DFT results

With r²SCAN, we obtain for CdPdAu6 (I4/mmm, no. 139) an average volume per atom of 17.4 Å^3/atom.
With PET-OMat-S (machine-learned potential), we obtain for Rb2NiF6 (Fm-3m, no. 225) an average volume per atom of 17.6 Å^3/atom. When Rb2NiF6 (Fm-3m) is measured, the volume is 16.83 Å³/atom (diffraction).
Calculations on Rb2RuClBr5 (I4mm, no. 107) with PBEsol yield an average volume per atom of 29.8 Å^3/atom.
With SevenNet-0 (machine-learned potential), we obtain for NiAsSe (Pmn21) an average volume per atom of 17.4 Å^3/atom. In experiments on NiAsSe (P213), the volume is 16.66 Å³/atom (diffraction).
With r²SCAN, we obtain for BaCaAg2Te2F2 (P4mm, no. 99) (P = 3 GPa) an average volume per atom of 21.8 Å^3/atom.
Calculations on Ra4S3O (C2/m, no. 12) with PET-MAD-S 1.6+D3(BJ) (machine-learned potential) yield an average volume per atom of 32.6 Å^3/atom.
With rev-vdW-DF2, we obtain for SrCaGe2TeS3 (Pm, no. 6) an average volume per atom of 25.9 Å^3/atom.
Calculations on Na3As-type Na3P with r²SCAN yield an average volume per atom of 22.9 Å^3/atom. Experiment gives Na3P (P63/mmc) a volume of 23.32 Å³/atom (165 K, diffraction).
With PET-MAD-S 1.6 (machine-learned potential), we obtain for TaNb3V4Al4 (Pmm2, no. 25) an average volume per atom of 15.6 Å^3/atom.
With SevenNet-0 (machine-learned potential), we obtain for CaGa3Al (I4mm, no. 107) (P = 2 GPa) an average volume per atom of 20.2 Å^3/atom.
Calculations on LuCuCd (P63/mmc) with HSE06 yield an average volume per atom of 20.6 Å^3/atom.
With HISS, we obtain for D022-MgAl3 an average volume per atom of 17.5 Å^3/atom.
With PBEsol, we obtain for MgCdSi2Sb3As (P1, no. 1) an average volume per atom of 28.1 Å^3/atom.
Calculations on Cd2Hg2ZnS5 (R3m, no. 160) (under biaxial strain of -1.5% in the (0001) plane) with HSE06 yield an average volume per atom of 24.1 Å^3/atom.
With HSE06, we obtain for InNbCu4 (F-43m) an average volume per atom of 14.4 Å^3/atom.
Calculations on La2PtZnN (P4/mmm, no. 123) with HSE06 yield an average volume per atom of 20.7 Å^3/atom.